Relaxed structures from a DFT study of Pb on Si's site in HfSiO4 (I41/amd)

They can include metastable forms and reference structures, such as a clean host or a free molecule. Learned potentials proposed many of the starting structures, and made any amorphous part.

A periodic cell (Hf42O168PbSi41), relaxed in r2SCAN:
252
Lattice="-13.1625 0 5.9708 -6.5812 -13.1625 0 3.2906 3.2906 14.927" pbc="T T T"
O -4.505 -8.202 0.317
Si -3.286 -4.94 0.744
O -6.574 -12.896 0.753
O -6.579 -10.214 0.846
O -9.799 -12.728 1.834
O -3.292 -6.156 1.824
O -3.28 -3.72 1.823
Pb -6.603 -11.641 2.241
Si -6.577 -4.928 2.236
Hf -3.278 -1.642 2.237
O -7.794 -8.28 2.649
O -5.371 -8.274 2.648
O -1.205 -1.591 2.635
O -5.351 -1.637 2.654
O -11.975 -11.525 3.322
O -7.793 -4.934 3.316
O -5.361 -4.928 3.313
O -7.929 -11.438 3.676
Si -6.583 -8.241 3.736
Hf -9.866 -4.945 3.727
Hf -3.292 -4.936 3.727
Si -6.571 -1.644 3.731
Hf -9.943 -11.513 3.818
O -9.861 -7.014 4.147
O -3.305 -7.008 4.145
O -9.851 -2.872 4.132
O -3.272 -2.857 4.141
O -9.919 -9.44 4.168
O -3.315 -0.428 4.16
O -13.169 -9.462 4.812
O -13.161 -7.037 4.806
O -6.583 -7 4.792
O -6.576 -2.861 4.807
O -6.582 -0.43 4.814
O 0 -0.42 4.823
O -6.584 -9.415 4.871
Hf -13.195 -11.528 5.235
Si -9.882 -8.221 5.238
Hf -13.16 -4.988 5.215
Hf -6.583 -4.935 5.217
Si -9.863 -1.655 5.209
Si -3.291 -1.648 5.231
Hf -6.585 -11.493 5.372
O -17.667 -11.513 5.593
O -11.091 -4.946 5.634
O -8.658 -4.934 5.635
O -4.509 -4.927 5.629
O -2.073 -4.93 5.629
O -15.246 -11.528 5.657
O -11.126 -11.519 5.672
O -8.683 -11.518 5.793
O -15.239 -8.242 6.3
O -11.098 -8.218 6.317
O -8.667 -8.226 6.319
O -4.503 -8.228 6.313
O -11.083 -1.695 6.278
O -4.509 -1.653 6.308
O -8.657 -1.63 6.301
O -2.075 -1.638 6.311
Hf -13.156 -1.751 6.621
Si -16.482 -11.515 6.715
Hf -13.169 -8.247 6.723
Hf -6.586 -8.215 6.72
Si -9.875 -4.935 6.715
Si -3.292 -4.931 6.705
Hf -6.582 -1.651 6.718
Si -9.931 -11.515 6.785
O -13.168 -10.31 7.141
O -13.166 -6.184 7.129
O -6.589 -6.15 7.118
O -13.161 -3.764 7.129
O -6.593 -3.718 7.123
O -6.584 0.421 7.14
O -6.588 -10.289 7.188
O -0.005 0.42 7.178
O -16.494 -10.305 7.802
O -9.877 -6.147 7.799
O -3.291 -6.148 7.779
O -9.879 -3.716 7.794
O -3.292 -3.716 7.787
O -9.955 0.436 7.803
O -3.356 0.425 7.849
O -9.936 -10.293 7.851
Si -13.156 -11.526 8.219
Hf -16.464 -8.235 8.208
Hf -9.879 -8.221 8.225
Hf -3.289 -8.225 8.201
Si -13.164 -4.974 8.212
Si -6.59 -4.935 8.199
Hf -9.877 -1.641 8.205
Hf -3.295 -1.642 8.218
Si -0.002 1.643 8.25
O -14.388 -8.238 8.624
O -11.953 -8.231 8.632
O -7.803 -8.221 8.626
O -5.366 -8.221 8.622
O -5.373 -1.651 8.623
O -1.215 -1.651 8.62
O -11.953 -1.596 8.604
O -7.806 -1.641 8.622
O -14.369 -11.526 9.294
O -11.95 -11.519 9.31
O -14.38 -4.954 9.286
O -11.947 -4.953 9.288
O -7.803 -4.935 9.281
O -5.37 -4.937 9.268
O -1.224 1.64 9.313
O 1.228 1.641 9.296
O -18.416 -11.442 9.635
Si -13.172 -8.233 9.706
Si -6.583 -8.227 9.701
Hf -9.872 -4.933 9.7
Hf -3.291 -4.922 9.668
Si 0.002 -1.65 9.698
Si -13.16 -1.632 9.7
Si -6.589 -1.645 9.702
Hf -3.296 1.65 9.733
Hf -16.401 -11.513 9.784
O -16.417 -9.438 10.134
O -9.866 -9.437 10.137
O -9.873 -7.005 10.121
O -3.292 -7 10.081
O -9.887 -2.859 10.112
O -3.291 -2.848 10.099
O -9.849 -0.43 10.129
O -3.286 -0.423 10.131
O -13.167 -9.447 10.789
O -6.584 -9.446 10.779
O -13.171 -7.014 10.781
O -6.59 -7.009 10.778
O -13.162 -2.862 10.762
O -6.592 -2.862 10.777
O -6.581 -0.431 10.784
O -0.001 -0.436 10.779
Si -3.297 -8.222 11.146
Si -16.451 -8.219 11.201
Si -9.871 -8.217 11.205
Hf -13.162 -4.94 11.189
Hf -6.583 -4.936 11.181
Si -9.87 -1.649 11.201
Si -3.288 -1.644 11.196
Hf -6.559 1.642 11.203
Hf 0.006 1.638 11.196
O -15.204 -11.524 11.634
O -11.089 -4.936 11.605
O -8.658 -4.935 11.601
O -4.511 -4.88 11.556
O -2.07 -4.881 11.555
O -4.496 1.648 11.621
O -2.066 1.649 11.621
O -17.649 -11.526 11.755
O -4.52 -8.209 12.216
O -15.234 -8.214 12.28
O -11.088 -8.219 12.28
O -8.654 -8.218 12.285
O -8.653 -1.657 12.279
O -11.086 -1.642 12.281
O -4.505 -1.644 12.272
O -2.071 -1.649 12.273
Si -3.29 -4.883 12.625
Hf -13.161 -8.227 12.689
Hf -6.587 -8.227 12.684
Si -9.871 -4.941 12.683
Hf -6.579 -1.652 12.686
Hf 0.001 -1.654 12.681
Hf -13.161 -1.647 12.687
Si -9.816 1.639 12.743
Si -3.278 1.651 12.698
O -13.141 -10.303 13.104
O -6.565 -10.308 13.091
O -13.154 -6.151 13.091
O -6.58 -6.151 13.088
O -13.157 -3.718 13.087
O -6.584 -3.723 13.09
O -6.561 0.423 13.102
O -0.006 0.419 13.092
O -3.291 -6.127 13.63
O -3.289 -3.692 13.738
O -16.386 -10.301 13.803
O -9.863 -10.295 13.774
O -9.869 -6.157 13.764
O -9.869 -3.728 13.764
O -9.804 0.415 13.809
O -3.278 0.433 13.771
Hf -3.294 -8.216 14.027
Hf -9.873 -8.226 14.186
Si -13.155 -4.935 14.169
Si -6.584 -4.938 14.171
Hf -9.864 -1.662 14.187
Hf -3.285 -1.632 14.18
Si -6.557 1.641 14.179
Si 0.004 1.636 14.169
O -14.376 -8.223 14.588
O -11.945 -8.228 14.593
O -7.803 -8.235 14.611
O -5.375 -8.223 14.556
O -11.943 -1.655 14.591
O -7.787 -1.667 14.593
O -5.356 -1.652 14.59
O -1.21 -1.643 14.591
O -14.376 -4.934 15.237
O -5.367 -4.917 15.245
O 1.223 1.597 15.238
O -7.796 -4.951 15.256
O -11.941 -4.936 15.251
O -7.768 1.639 15.258
O -5.343 1.639 15.26
O -1.204 1.661 15.26
Hf -3.291 -4.909 15.601
Si -13.163 -8.229 15.669
Si -6.568 -8.226 15.671
Hf -9.868 -4.948 15.667
Si -6.571 -1.661 15.671
Hf -9.85 1.621 15.67
Hf -3.277 1.648 15.678
O -16.456 -9.457 16.077
O -9.882 -9.446 16.091
O -9.884 -7.016 16.088
O -9.867 -2.888 16.082
O -3.288 -2.85 16.083
O -9.867 -0.465 16.081
O -3.283 -0.419 16.088
O -13.162 -9.448 16.745
O -13.161 -7.011 16.744
O -13.157 -2.866 16.747
O -6.568 -0.444 16.748
O -6.553 -7.017 16.762
O -6.571 -2.876 16.753
Hf -13.16 -4.938 17.15
Si -9.896 -8.231 17.168
Hf -6.573 -4.95 17.168
Si -9.868 -1.674 17.162
Hf -6.565 1.634 17.152
O -11.086 1.558 17.533
O -8.639 1.559 17.527
O -11.086 -4.951 17.573
O -8.651 -4.955 17.576
O -4.494 1.645 17.577
O -15.233 -8.21 18.184
O -11.109 -8.232 18.249
O -11.084 -1.675 18.242
O -8.651 -1.678 18.241
Si -9.862 1.576 18.592
Hf -13.171 -8.23 18.651
Si -9.87 -4.961 18.652
O -13.167 -6.152 19.058
O -13.154 -3.723 19.06
O -6.588 2.852 19.057
O -9.864 2.838 19.558
O -9.863 0.379 19.705
Si -13.16 -4.938 20.141
O -11.94 -1.658 20.561

A periodic cell (Hf42O168PbSi41, charge +2), relaxed in r2SCAN:
252
Lattice="-13.1625 0 5.9708 -6.5812 -13.1625 0 3.2906 3.2906 14.927" pbc="T T T"
O -4.539 -8.221 0.321
Si -3.305 -4.938 0.744
O -7.117 -12.616 1.649
O -9.976 -12.746 1.778
O -3.317 -6.167 1.818
O -3.315 -3.735 1.836
Pb -5.86 -10.838 2.2
Si -6.587 -4.875 2.244
Hf -3.319 -1.663 2.243
O -5.402 -8.41 2.607
O -7.814 -8.138 2.601
O -1.242 -1.758 2.71
O -5.383 -1.635 2.656
O -7.71 -11.995 2.937
O -11.935 -11.507 3.32
O -7.798 -4.924 3.324
O -5.374 -4.934 3.322
Hf -9.877 -11.556 3.634
Si -6.636 -8.26 3.703
Hf -9.88 -4.929 3.745
Hf -3.297 -4.935 3.738
Si -6.593 -1.634 3.742
O -9.828 -9.463 4.094
O -9.879 -7.018 4.134
O -3.33 -7.043 4.122
O -3.304 -0.445 4.117
O -3.325 -2.876 4.152
O -9.898 -2.832 4.171
O -6.63 -9.636 4.582
O -13.169 -9.442 4.805
O -6.551 -7.091 4.813
O -13.168 -7.01 4.817
O -6.587 -2.858 4.813
O -6.591 -0.416 4.819
O -0.022 -0.481 4.897
Hf -13.142 -11.514 5.233
Si -9.851 -8.253 5.192
Hf -13.166 -4.92 5.226
Hf -6.586 -4.934 5.212
Si -3.295 -1.65 5.219
Hf -6.466 -11.62 5.349
Si -9.907 -1.617 5.257
O -8.595 -11.546 5.494
O -15.344 -11.488 5.615
O -11.052 -11.517 5.597
O -11.094 -4.929 5.644
O -8.658 -4.941 5.631
O -4.517 -4.949 5.629
O -2.082 -4.947 5.624
O -17.931 -11.564 5.997
O -15.262 -8.266 6.316
O -11.068 -8.255 6.278
O -4.523 -8.275 6.296
O -8.621 -8.249 6.263
O -2.072 -1.663 6.293
O -8.673 -1.642 6.318
O -4.511 -1.627 6.297
O -11.114 -1.598 6.358
Si -9.794 -11.517 6.635
Hf -13.146 -8.221 6.694
Si -9.873 -4.94 6.716
Si -3.296 -4.935 6.704
Hf -6.586 -1.646 6.715
Si -16.477 -11.575 6.758
Hf -6.573 -8.207 6.75
Hf -13.208 -1.675 6.824
O -13.151 -10.302 7.108
O -6.549 -10.302 7.12
O -13.17 -6.154 7.124
O -6.592 -6.152 7.114
O -13.167 -3.717 7.146
O -6.59 -3.722 7.107
O -6.574 0.444 7.116
O 0.044 0.429 7.183
O -9.782 -10.302 7.726
O -3.204 0.441 7.734
O -9.866 -6.166 7.779
O -3.3 -6.15 7.781
O -9.88 -3.725 7.799
O -3.293 -3.709 7.775
O -16.587 -10.337 7.85
O -9.77 0.411 7.86
Si -13.092 -11.509 8.198
Si -6.523 -11.493 8.243
Hf -16.419 -8.202 8.21
Hf -9.863 -8.235 8.181
Hf -3.27 -8.212 8.218
Si -13.172 -4.95 8.215
Si -6.593 -4.93 8.194
Hf -9.861 -1.661 8.24
Hf -3.28 -1.624 8.185
O -14.377 -8.249 8.613
O -11.943 -8.24 8.596
O -7.781 -8.221 8.605
O -5.354 -8.213 8.626
O -7.784 -1.645 8.616
O -5.358 -1.614 8.608
O -1.201 -1.641 8.621
O -11.966 -1.602 8.656
O -14.289 -11.492 9.299
O -11.869 -11.509 9.257
O -14.393 -4.956 9.283
O -11.952 -4.95 9.285
O -7.808 -4.927 9.274
O -5.372 -4.927 9.257
O -1.165 1.674 9.299
O 1.271 1.682 9.32
O -18.289 -11.842 9.639
Hf -9.808 -11.502 9.659
Si -13.15 -8.24 9.69
Si -6.575 -8.211 9.702
Hf -9.88 -4.949 9.7
Hf -3.296 -4.893 9.657
Si -13.178 -1.663 9.746
Si -6.567 -1.623 9.696
Si 0.011 -1.627 9.71
Hf -16.25 -11.574 9.865
O -16.428 -9.475 10.132
O -9.864 -9.438 10.078
O -9.88 -7.014 10.091
O -3.253 -6.965 10.113
O -9.883 -2.876 10.127
O -3.291 -2.816 10.085
O -3.272 -0.391 10.082
O -9.774 -0.46 10.174
O -13.145 -9.451 10.776
O -6.578 -9.424 10.785
O -13.166 -7.023 10.764
O -6.591 -6.99 10.768
O -13.134 -2.893 10.801
O -6.576 -2.838 10.769
O -6.569 -0.404 10.778
O 0.023 -0.408 10.786
Si -16.461 -8.247 11.198
Si -9.885 -8.227 11.168
Si -3.257 -8.178 11.184
Hf -13.162 -4.954 11.194
Hf -6.596 -4.911 11.165
Si -9.849 -1.684 11.234
Si -3.283 -1.601 11.17
Hf -6.483 1.655 11.22
Hf 0.031 1.662 11.222
O -4.521 -4.84 11.538
O -2.07 -4.83 11.544
O -11.093 -4.941 11.604
O -8.666 -4.929 11.598
O -4.46 1.673 11.596
O -2.039 1.672 11.599
O -15.147 -11.526 11.682
O 2.092 1.727 11.682
O -17.583 -11.52 11.775
O -8.672 -8.218 12.249
O -4.508 -8.181 12.231
O -15.243 -8.217 12.274
O -11.097 -8.229 12.252
O -8.636 -1.67 12.31
O -11.072 -1.645 12.302
O -4.499 -1.589 12.254
O -2.069 -1.594 12.254
Si -3.298 -4.825 12.589
Hf -13.162 -8.226 12.677
Hf -6.628 -8.21 12.657
Si -9.879 -4.927 12.684
Hf -13.152 -1.686 12.718
Hf -6.572 -1.629 12.691
Hf 0.002 -1.638 12.691
Si -3.25 1.69 12.677
Si -9.766 1.647 12.798
O -13.133 -10.292 13.119
O -6.594 -10.291 13.113
O -13.157 -6.162 13.09
O -6.584 -6.129 13.078
O -13.157 -3.735 13.101
O -6.617 -3.694 13.066
O -6.543 0.442 13.122
O 0.02 0.435 13.111
O -3.292 -6.063 13.61
O -3.304 -3.626 13.7
O -16.355 -10.285 13.841
O -9.853 -10.267 13.762
O -9.882 -6.144 13.76
O -9.874 -3.716 13.774
O -3.276 0.477 13.758
O -9.777 0.427 13.852
Hf -3.413 -8.103 14.057
Si -6.624 -4.904 14.144
Hf -9.882 -8.202 14.164
Si -13.159 -4.95 14.174
Hf -9.854 -1.642 14.213
Hf -3.288 -1.549 14.154
Si -6.559 1.657 14.206
Si -0.002 1.651 14.191
O -5.423 -8.253 14.509
O -14.368 -8.215 14.59
O -11.939 -8.215 14.584
O -7.826 -8.187 14.567
O -11.93 -1.644 14.61
O -7.782 -1.629 14.612
O -5.351 -1.628 14.6
O -1.223 -1.632 14.584
O -14.378 -4.936 15.241
O -7.817 -4.935 15.249
O -5.4 -4.826 15.204
O -11.95 -4.934 15.262
O -1.226 1.632 15.259
O 1.199 1.639 15.298
O -7.764 1.657 15.31
O -5.346 1.664 15.281
Hf -3.353 -4.741 15.518
Si -6.602 -8.232 15.633
Si -13.15 -8.215 15.659
O -3.674 -6.774 15.749
Hf -9.883 -4.926 15.67
Si -6.568 -1.625 15.686
Hf -3.29 1.689 15.678
Hf -9.834 1.671 15.752
O -16.416 -9.404 16.105
O -9.872 -9.42 16.088
O -9.872 -6.99 16.089
O -9.866 -2.848 16.103
O -3.27 -2.787 16.077
O -9.866 -0.402 16.142
O -3.298 -0.374 16.093
O -13.149 -7.001 16.745
O -6.546 -7.019 16.718
O -13.14 -9.421 16.76
O -13.154 -2.842 16.761
O -6.589 -2.84 16.766
O -6.571 -0.412 16.775
Hf -13.166 -4.909 17.147
Hf -6.596 -4.916 17.138
Si -9.858 -8.205 17.159
Si -9.872 -1.635 17.189
Hf -6.581 1.653 17.198
O -11.1 -4.93 17.584
O -8.659 -4.932 17.578
O -4.525 1.679 17.604
O -8.654 1.729 17.662
O -15.23 -8.198 18.286
O -11.068 -8.21 18.253
O -11.086 -1.638 18.272
O -8.659 -1.633 18.272
Hf -13.116 -8.211 18.59
Si -9.878 -4.929 18.654
Si -9.87 1.728 18.757
O -13.219 -6.171 19.075
O -13.161 -3.725 19.074
O -6.618 2.914 19.119
O -9.875 0.478 19.798
O -9.905 2.931 19.898
Si -13.184 -4.946 20.146
O -11.949 -1.644 20.579

A periodic cell (Hf42O168PbSi41, charge +4), relaxed in r2SCAN with forces of up to 0.13 eV/Å left:
252
Lattice="-13.1625 0 5.9708 -6.5812 -13.1625 0 3.2906 3.2906 14.927" pbc="T T T"
O -4.549 -8.273 0.348
Si -3.285 -4.919 0.742
O -6.993 -10.184 0.918
O -10.01 -12.723 1.835
O -3.305 -6.147 1.822
O -3.27 -3.713 1.834
Pb -5.564 -10.555 2.201
Si -6.573 -4.891 2.242
Hf -3.363 -1.641 2.237
O -7.465 -12.655 2.253
O -5.391 -8.363 2.635
O -7.816 -8.132 2.595
O -5.379 -1.637 2.662
O -1.176 -1.514 2.679
O -7.817 -11.935 3.258
O -12.002 -11.5 3.342
O -7.784 -4.939 3.323
O -5.355 -4.934 3.316
Hf -10.016 -11.507 3.721
Si -6.666 -8.233 3.72
Hf -9.867 -4.932 3.738
Hf -3.287 -4.927 3.748
Si -6.598 -1.636 3.742
O -9.847 -9.451 4.121
O -9.874 -7.016 4.141
O -3.309 -7.042 4.123
O -3.251 -2.839 4.123
O -3.289 -0.418 4.135
O -9.863 -2.843 4.152
O -6.631 -9.644 4.536
O -13.186 -9.467 4.816
O -6.559 -7.081 4.828
O -13.163 -7.046 4.815
O -6.576 -2.86 4.81
O -6.588 -0.418 4.819
O 0.028 -0.45 4.877
Si -9.849 -8.237 5.214
Hf -13.159 -4.995 5.2
Hf -6.581 -4.927 5.216
Si -9.861 -1.632 5.232
Si -3.263 -1.636 5.226
Hf -13.189 -11.527 5.254
Hf -6.473 -11.584 5.36
O -8.622 -11.523 5.547
O -15.359 -11.519 5.599
O -11.084 -11.511 5.632
O -11.095 -4.936 5.648
O -8.652 -4.949 5.629
O -4.502 -4.931 5.62
O -2.076 -4.936 5.618
O -17.968 -11.603 6.085
O -15.263 -8.254 6.32
O -11.067 -8.257 6.291
O -8.612 -8.255 6.273
O -4.532 -8.278 6.288
O -11.077 -1.643 6.323
O -8.644 -1.648 6.312
O -4.489 -1.638 6.287
O -2.043 -1.644 6.296
Si -9.817 -11.519 6.676
Hf -13.133 -8.254 6.697
Si -9.866 -4.955 6.713
Si -3.287 -4.933 6.706
Hf -13.118 -1.83 6.71
Hf -6.561 -1.653 6.72
Si -16.461 -11.631 6.753
Hf -6.569 -8.189 6.782
O -13.185 -10.32 7.126
O -6.542 -10.297 7.121
O -13.159 -6.194 7.119
O -6.579 -6.145 7.121
O -6.58 -3.721 7.109
O -6.591 0.433 7.125
O -13.177 -3.766 7.159
O 0.043 0.436 7.18
O -16.531 -10.338 7.817
O -9.808 -10.305 7.758
O -9.859 -6.178 7.781
O -3.297 -6.154 7.774
O -9.869 -3.738 7.794
O -3.282 -3.709 7.778
O -3.228 0.431 7.757
O -9.744 0.386 7.87
Si -13.106 -11.527 8.217
Si -6.527 -11.492 8.249
Hf -9.857 -8.242 8.202
Hf -3.271 -8.219 8.21
Hf -16.359 -8.15 8.21
Si -13.161 -5.012 8.224
Si -6.583 -4.924 8.202
Hf -9.809 -1.695 8.233
Hf -3.269 -1.632 8.206
O -11.934 -8.26 8.604
O -14.359 -8.249 8.622
O -7.775 -8.223 8.619
O -5.352 -8.213 8.635
O -7.765 -1.663 8.624
O -11.936 -1.614 8.593
O -5.342 -1.624 8.61
O -1.19 -1.643 8.63
O -14.303 -11.509 9.32
O -11.88 -11.52 9.27
O -14.386 -4.986 9.282
O -11.941 -4.977 9.282
O -7.799 -4.931 9.279
O -5.364 -4.928 9.265
O -1.171 1.671 9.302
O 1.265 1.678 9.326
O -18.334 -11.856 9.57
Hf -9.812 -11.513 9.681
Si -13.131 -8.253 9.703
Si -6.569 -8.218 9.718
Hf -9.866 -4.969 9.702
Hf -3.294 -4.903 9.664
Si -13.079 -1.629 9.742
Si -6.546 -1.637 9.704
Si 0.019 -1.633 9.723
Hf -16.254 -11.623 9.897
O -16.459 -9.485 10.106
O -9.857 -9.448 10.095
O -9.874 -7.026 10.101
O -3.254 -6.977 10.11
O -9.876 -2.895 10.119
O -3.281 -2.832 10.099
O -3.262 -0.406 10.096
O -9.791 -0.487 10.174
O -13.15 -2.888 10.736
O -13.143 -9.464 10.783
O -6.574 -9.431 10.799
O -13.156 -7.03 10.769
O -6.587 -6.999 10.785
O -6.561 -2.851 10.777
O -6.56 -0.418 10.784
O 0.029 -0.416 10.8
Si -16.469 -8.262 11.189
Si -9.88 -8.238 11.182
Si -3.264 -8.189 11.178
Hf -13.153 -4.968 11.193
Hf -6.59 -4.922 11.174
Si -9.845 -1.713 11.237
Si -3.275 -1.616 11.182
Hf -6.479 1.64 11.232
Hf 0.033 1.653 11.226
O -11.092 -4.944 11.601
O -8.661 -4.946 11.602
O -4.519 -4.871 11.555
O -2.07 -4.865 11.563
O -4.454 1.662 11.604
O -2.03 1.66 11.611
O -17.583 -11.525 11.745
O -15.155 -11.547 11.69
O 2.098 1.717 11.683
O -4.507 -8.188 12.245
O -15.249 -8.241 12.26
O -11.093 -8.237 12.262
O -8.667 -8.228 12.264
O -11.079 -1.671 12.291
O -8.636 -1.686 12.311
O -4.491 -1.603 12.266
O -2.063 -1.611 12.27
Si -3.298 -4.844 12.603
Hf -13.164 -8.237 12.678
Hf -6.63 -8.226 12.67
Si -9.877 -4.937 12.684
Hf -13.144 -1.678 12.742
Hf -6.566 -1.643 12.694
Hf 0.006 -1.647 12.698
Si -3.243 1.68 12.685
Si -9.781 1.636 12.799
O -13.135 -10.304 13.118
O -6.579 -10.295 13.123
O -13.163 -6.16 13.085
O -6.576 -6.156 13.099
O -13.157 -3.731 13.083
O -6.617 -3.713 13.075
O -6.539 0.428 13.122
O 0.045 0.43 13.13
O -3.303 -6.068 13.661
O -3.311 -3.648 13.716
O -16.373 -10.294 13.837
O -9.845 -10.277 13.771
O -9.884 -6.153 13.762
O -9.874 -3.726 13.772
O -9.802 0.414 13.847
O -3.267 0.469 13.77
Hf -3.4 -8.1 14.037
Si -6.639 -4.923 14.15
Hf -9.881 -8.21 14.168
Si -13.164 -4.945 14.168
Hf -9.846 -1.655 14.216
Hf -3.28 -1.558 14.156
Si -6.562 1.644 14.202
Si 0.029 1.652 14.202
O -5.38 -8.315 14.588
O -14.373 -8.219 14.576
O -11.941 -8.223 14.58
O -7.809 -8.183 14.581
O -11.929 -1.648 14.612
O -7.779 -1.64 14.61
O -5.343 -1.644 14.603
O -1.21 -1.625 14.595
O -14.38 -4.93 15.241
O -5.414 -4.861 15.215
O -11.956 -4.932 15.256
O -7.824 -4.949 15.261
O -7.769 1.642 15.301
O -1.198 1.638 15.276
O -5.346 1.653 15.278
O 1.241 1.662 15.311
Hf -3.401 -4.761 15.52
Si -13.158 -8.221 15.646
Si -6.608 -8.232 15.667
Hf -9.896 -4.934 15.664
Si -6.564 -1.635 15.682
Hf -9.837 1.657 15.744
Hf -3.295 1.677 15.668
O -16.416 -9.417 16.107
O -9.874 -9.433 16.09
O -9.887 -7 16.087
O -9.863 -2.863 16.1
O -3.259 -2.811 16.076
O -9.861 -0.415 16.143
O -3.287 -0.388 16.093
O -13.154 -9.428 16.746
O -13.16 -7.009 16.736
O -6.538 -7.022 16.759
O -13.151 -2.851 16.772
O -6.583 -2.851 16.763
O -6.565 -0.424 16.771
Hf -13.173 -4.914 17.147
Si -9.899 -8.215 17.151
Hf -6.617 -4.911 17.151
Si -9.865 -1.651 17.185
Hf -6.577 1.639 17.179
O -11.11 -4.952 17.585
O -8.667 -4.96 17.585
O -4.52 1.674 17.595
O -8.642 1.716 17.654
O -11.101 -8.224 18.244
O -15.24 -8.2 18.293
O -11.076 -1.667 18.272
O -8.652 -1.664 18.27
Hf -13.124 -8.223 18.557
Si -9.89 -4.964 18.653
Si -9.857 1.716 18.738
O -13.225 -6.195 19.088
O -13.18 -3.74 19.091
O -6.609 2.908 19.111
O -9.85 0.441 19.772
O -9.876 2.898 19.91
Si -13.197 -4.967 20.157
O -11.93 -1.655 20.579
